DFT results

We ran EAM (force field) on Co3Cu8 (space group C2/m) (remark: without LO-TO splitting) and found that its top zone-centre optical mode is 286 cm^-1.

We ran optB88-vdW on Ga$_5$PAs$_4$ (space group Imm2, orthorhombic) and found that its calculated lowest direct bandgap is 0.164 eV. Experimentally, GaP0.2As0.8 (alloy, F-43m) has a band gap of 1.65 eV (300 K, direct, electroreflectance).

When SmCo2P2 (space group I4/mmm) (uniaxial strain ε = +1.6% along [001]) is calculated with GGA-PBEsol, the density of states N(E) averaged over approximately E$_F$ ± 0.2 eV is 2.127 states/eV per atom, the spin polarisation near the Fermi level is 80.28 %, the largest on-site spin moment is 5.317 Bohr magnetons, the ΔE vs. the undeformed cell is 1.213 meV per atom and the applied uniaxial stress (σ > 0 for tension) is 1.373 GPa.

We ran r²SCAN on Sn3CoNi12 (space group P4/mmm) (remark: doubtful: it includes the strain energy of another functional's geometry) and found that its heat of formation is -0.1 eV atom⁻¹.

We ran HISS on Y$_2$Ni$_4$AlGe$_3$ (space group P$\bar{4}$m2, tetragonal) (uniaxial [100] strain of +1.5%) and found that its density of states N(E) averaged over approximately E$_F$ ± 0.2 eV is 0.415 states/eV per atom.

We ran rVV10 on C$_{20}$H$_8$Cl$_4$N$_2$ (space group P2$_1$/c, monoclinic) (at 1 GPa) and found that its average volume per atom is 11 A^3/atom. In experiments on C20H8Cl4N2 (P21/c) at ambient pressure, the volume is 11.88 Å³/atom (150 K, diffraction).

We ran HSE06+D3(BJ) on nickel diselenide (space group P6$_3$mc, hexagonal) and found that its bulk modulus is 73 GPa.

When beta-tellurium trioxide (under +6.75% shear between [1$\bar{1}$00] and [11$\bar{2}$0]) is calculated with TPSSh, the calculated lowest direct bandgap is 2.420 eV.

When orthorhombic antimony triselenide (space group Pnma, orthorhombic) is calculated with rev-vdW-DF2, the calculated lowest direct bandgap is 0.788 eV. As measured, it has a smallest direct gap of 1.17 eV (orthorhombic, 298 K).

When Gd2NBi (space group P4/nmm) is calculated with PBEsol+SOC, the magnetic moment per atom is 3.5 μ_B/atom.

When CS2 (space group Pbcn) is calculated with GW (G₀W₀@HSE06), the calculated lowest direct bandgap is 6.271 eV.

When MoWIr4Si2 (space group P4/mmm) is calculated with GGA-PBEsol, the density of states N(E) averaged over approximately E$_F$ ± 0.2 eV is 0.451 states/eV per atom.

We ran PET-OMat-S (machine-learned potential) on Au7Li (space group I4/mmm) (remark: without LO-TO splitting) and found that its top zone-centre optical mode is 273 cm^-1.

We ran r²SCAN on Zr4Mo3 (space group I4/mmm) and found that its average volume per atom is 19 A^3/atom.

When Ga$_4$Al$_3$P$_2$As$_5$ (space group Imm2, orthorhombic) is calculated with TASK, the calculated lowest direct bandgap is 2.222 eV.

When Y$_2$CoPt (space group P4/mmm, tetragonal) (at the lattice parameters of Y$_2$CoNi) is calculated with r²SCAN, the density of states N(E) averaged over approximately E$_F$ ± 0.2 eV is 0.403 states/eV per atom, the average electron speed at the Fermi level is 6.522 10⁵ m/s, the spin polarisation near the Fermi level is 34.61 %, the G$_{Hill}$ is 56.63 GPa, the VRH-averaged elastic modulus E is 146.8 GPa and the elastic constant C$_{11}$ is 207.2 GPa.